- ZrSn3S8 [R-3m, No. 166], uniaxially strained by -0.8% along [0001]: AM05 hole effective mass mh* harmonically averaged over directions 1.042 m_e
- bcc Ti: PBE volume per atom 17.2 Å^3/atom [observed: volume 17.68 Å³/atom (298 K, diffraction)]
- β-PbO2: r2SCAN+D3(BJ) volume per atom 14.1 Å^3/atom [observed: volume 13.87 Å³/atom (diffraction)]
- wurtzite ZnS [P63mc, No. 186], uniaxially strained by +2.4% along [11-20]: r2SCAN computed band gap Eg 2.73 eV [observed: unstrained ZnS (2H, P63mc): band gap 3.91 eV (2 K, gap at Gamma)]
- NbTaC2 [P4/mmm, No. 123]: LAK D(E) averaged from about 0.2 eV below to about 0.2 eV above EF 0.327 states/eV per atom, average band velocity magnitude at EF 8.927 10⁵ m/s
- InSb3Se3Te3 [R3m, No. 160]: optB88-vdW (remark: doubtful: it includes the strain energy of another functional's geometry) ΔEf -0.19 eV/atom
- Gd6Cd8Zn15 [Fm-3m, No. 225]: PBE+U total magnetic moment per atom 1.54 μB/atom
- Fe4Co3Pd [P4/mmm]: EAM (force field) B0 186 GPa
- Ge2SSe, two-dimensional (2D) nanosheet, uniaxial strain εyy = +2%, y in-plane and ⊥ shortest lattice vector: HSE06@PBE computed band gap Eg 1.42 eV
- AgIn [P4mm, No. 99], initial space group P4mm: PBE volume per atom 21.7 Å^3/atom
- RbV2O5 [Pmmn, No. 59]: PBEsol (remark: doubtful: the gap is so narrow that the bands may be inverted) electron effective mass 2.71 m_e
- CdZnW2O8 [P2, No. 3], -3% equibiaxial strain in (010): HSE06@PBE computed band gap Eg 4.55 eV
- AuCuSn2 [Pnnm, No. 58], uniaxially strained by -1% along [010]: PBE volume per atom 21.6 Å^3/atom
- W3NbS6Se2 [P3m1, No. 156]: GFN1-xTB (tight binding) B0 60 GPa
- BN, two-dimensional (2D) nanosheet, biaxial strain ε∥ = +3%: PBE IP 5.94 eV
- LuMnNi4In2 [R-3m, No. 166], -0.8% equibiaxial strain in (0001): PBE strain perpendicular to the (0001) plane 0.734 %
- K2AgAs [P63/mmc, No. 194]: PBEsol density 3.865 g/cm³, avg. NN distance rNN 3.037 angstrom, a-axis lattice constant 4.804 angstrom, lattice parameter c 11.22 angstrom, average Ag-site bond length (3 nearest neighbors) 2.773 angstrom
- CdPb4Se5 [I-4m2]: PBE (remark: doubtful) hole effective mass mh* harmonically averaged over directions 0.632 m_e
- ZrNbN2 [P3m1, No. 156]: PBE volume per atom 14.3 Å^3/atom
- In2GaAlO6 [P-6m2], +2.4% biaxial strain in the (0001) plane: PBEsol volume per atom 11.5 Å^3/atom
- RhPtO4 [Pmmm, No. 47]: PBE a-axis lattice constant 3.167 angstrom, b 6.445 angstrom, lattice parameter c 6.456 angstrom, density 9.122 g/cm³, avg. NN distance rNN 1.988 angstrom, shortest Rh–neighbor distance in the first coordination shell 1.985 angstrom
- Zn4SeTe3 [Pmm2, No. 25]: r2SCAN+D3(BJ) volume per atom 26.5 Å^3/atom
- Zn2GeSiN4 [Pc, No. 7]: HSE06@PBE computed band gap Eg 4.11 eV
- MnFePtNi [Pmmm, No. 47]: PBEsol volume per atom 12.3 Å^3/atom
- LaScO3 [P3m1, No. 156]: PBE volume per atom 14.2 Å^3/atom [observed: LaScO3 (Pnma): volume 13.31 Å³/atom (diffraction)]
- Mn4NiZn5 [Cmmm, No. 65]: PET-OMat-S (machine-learned potential) (remark: without LO-TO splitting) top zone-centre optical mode 265 cm^-1
- WC-type MoN [P-6m2, No. 187]: PBEsol D(E) averaged from about 0.2 eV below to about 0.2 eV above EF 0.532 states/eV per atom, average band velocity magnitude at EF 6.382 10⁵ m/s
- alpha-quartz SiO2 [P3221], +0.75% uniaxial strain along [0001]: PBEsol a-axis lattice constant 4.955 angstrom, lattice parameter c 5.494 angstrom, density 2.562 g/cm³, avg. NN distance rNN 1.621 angstrom, shortest Si–neighbor distance in the first coordination shell 1.621 angstrom, longest Si–neighbour distance in the first coordination sphere 1.625 angstrom [observed: unstrained SiO2 (P3121): a = 4.916, c = 5.409 Å (diffraction); unstrained SiO2 (α-quartz (low quartz), P3121): density 2.65 g/cm³]
- delta-AuSn, under biaxial strain of -4.5% in the (11-20) plane, other dimensions fixed: PET-MAD-S 1.6 (machine-learned potential) strain energy 57.44 meV/atom, mean in-plane stress (negative in compression) -10.20 GPa
- NiBi2SiO6 [R3, No. 146]: PBEsol+U (remark: doubtful) largest local magnetic moment (spin contribution) 1.740 μ_B
- Al3P2As [C222], +2.4% biaxial strain in the (001) plane, other dimensions held: GFN1-xTB (tight binding) strain energy 11.06 meV/atom, mean in-plane stress (negative in compression) 3.182 GPa
- CaCu5 [P6/mmm, No. 191], under biaxial strain of +1.5% in the (0001) plane, other dimensions fixed: PET-OMAD-S (machine-learned potential) strain energy 4.074 meV/atom, mean in-plane stress (negative in compression) 2.907 GPa